## indium sulfide (InS) (P6_3/mmc), 2D sheet, 3 layers
PBE+D3(BJ) results
electron affinity: 4.8 eV

## magnesium tantalum niobium oxide (MgTaNbO6) (P-42_1m), (100) face, 9.5 Å film
DFT (PBEsol) results
electron affinity: 5.1 eV

## tantalum oxide (Ta2O5) (Pmmn), (010) face, 19.7 Å film
DFT (PBEsol) results
electron affinity: 4.7 eV
experimental value: Ta2O5 (phase not stated): electron affinity 3.3 eV

## C2Ca-II (010) surface, 6.1 Å film
HSE06@PBE results
electron affinity: 2.6 eV

## tin silicide (SnSi5) (P3m1), (11-20) face, 4.0 Å film, hydrogen-capped
revPBE results
electron affinity: 2.8 eV

## sodium beryllium arsenide (NaBeAs) (P6_3/mmc), (11-20) face, 3.8 Å film
DFT (PBEsol) results
electron affinity: 2.7 eV

## AsIn3P2 (11-20) surface (P3m1), 4.2 Å film
r2SCAN meta-GGA results
electron affinity: 3.5 eV

## hafnium platinum sulfide (HfPtS4) (P2/m), 2D sheet, 1 layer
DFT (PBEsol) results
electron affinity: 5.3 eV

## InGaSb2 (P3m1), (11-20) surface, 6.7 Å film
DFT-LDA results
electron affinity: 4.6 eV

## coloradoite (HgTe), (110) face, 11.5 Å film
DFT (PBE) results
electron affinity: 4.3 eV
experimental value: HgTe (F-43m): electron affinity 5.5 eV

## GaN, (10-10) film, about 14 Å thick, with Al for the outermost Ga
r2SCAN meta-GGA results
electron affinity: 3.4 eV

## GeSi5 (100) surface (I-4m2), 7.7 Å film, hydrogen-capped
DFT (PBEsol) results
electron affinity: 3.6 eV

## ordered ZnSe0.5S0.5 (11-20) surface (P3m1), 5.8 Å film
PBE0+D3(BJ)-ATM results
electron affinity: 2.7 eV

## NaMgF3 (Pnma), (001) surface, 10.7 Å film
rev-vdW-DF2 results
electron affinity: 2.3 eV

## ordered Hf0.5Zr0.5O2 (010) surface (P2_1/m), 7.2 Å film
PBE0@PBE results
electron affinity: 1.1 eV

## α-GeSe (Pnma), sheet, 4 layers
HSE06@PBE results
electron affinity: 3.5 eV
experimental value: GeSe (Pnma): electron affinity 4.27 eV (ionisation energy less the band gap)

## Cl6SiZn, 2D sheet
DFT (PBE) results
electron affinity: 3.8 eV

## B2CSe, 2D sheet
DFT-LDA results
remark: doubtful
electron affinity: 3.5 eV

## silver thallium selenide (AgTlSe) (Pnma), (010) face, 6.9 Å film
r2SCAN meta-GGA results
electron affinity: 3.7 eV

## Janus SSeSn (P3m1), 2D sheet, 1 layer
revTPSS results
remark: doubtful
electron affinity: 5.1 eV

## Ge2SSe (Pmc21), sheet, 3 layers
r2SCAN meta-GGA results
remark: doubtful
electron affinity: 3.4 eV

## magnesium cadmium oxide (Mg2CdO3) (Immm), (010) face, 8.9 Å film
DFT (PBEsol) results
electron affinity: 3.2 eV

## ordered PbS0.5Se0.5 (11-20) surface (R-3m), 8.6 Å film
DFT (PBEsol) results
electron affinity: 3.5 eV

## Al3GaTe2SeS, sheet
PBEsol+D3 results
remark: doubtful
electron affinity: 4.0 eV